Calculated properties

- antifluorite magnesium silicide, +2.4% uniaxial deformation along [001], cell otherwise fixed: LDA (remark: without LO-TO splitting) maximum zone-center phonon frequency (no LO-TO splitting) 279 1/cm [measured: unstrained Mg2Si (Fm-3m): highest zone-centre phonon = 266.9 cm⁻¹ (300 K, infrared-active TO mode)]
- BaAu2O2 (I41/amd): GGA-PBEsol ΔEf -1.15 eV atom⁻¹
- FeRhNi (I4mm): GGA-PBEsol bulk modulus B0 216 GPa
- MgZn3Se2Te2 (Cm): GGA-PBEsol transverse wave speed cT in a polycrystalline solid 2.044 km/s, Debye temperature from elastic wave velocities 229.6 K
- Cu3SbS4 (P-43m): GGA-PBEsol volume per atom 19.0 Å^3/atom [measured: Cu3SbS4 (I-42m): volume = 19.55 Å³/atom (diffraction)]
- Hg3ZnTe4 (Pm), uniaxial strain ∥ [100]: -3.6%: PBE0-1/3 theoretical bandgap 1.67 eV
- MgAl2O4 spinel (Fd-3m), -2.4% biaxial strain in the (111) plane, other dimensions held: GLLB-SC theoretical direct band gap 9.492 eV
- LaGaSe2 (P21), +1% equibiaxial strain in (001): MACE-MPA-0 (machine-learned potential) (remark: without LO-TO splitting) maximum zone-center phonon frequency (no LO-TO splitting) 185 1/cm
- Ir3Li (P4/mmm): SevenNet-l3i5 (machine-learned potential) shear modulus (VRH average) 76.71 GPa, Young's modulus (Voigt–Reuss–Hill average) 209.2 GPa, elastic stiffness c11 458.3 GPa, elastic stiffness c12 139.8 GPa, elastic stiffness c13 216.8 GPa, elastic stiffness c33 277.8 GPa
- MgZrIrIn (F-43m): HSE ΔEf -0.64 eV atom⁻¹
- uzonite (tetraarsenic pentasulfide): MACE-MPA-0+D3(BJ) (machine-learned potential) volume per atom 25.3 Å^3/atom [measured: volume = 25.16 Å³/atom (diffraction)]
- Rh2PdAl3 (P4/mmm): vdW-DF3-opt1 density of states N(E) averaged over approximately EF ± 0.2 eV 0.339 states/eV per atom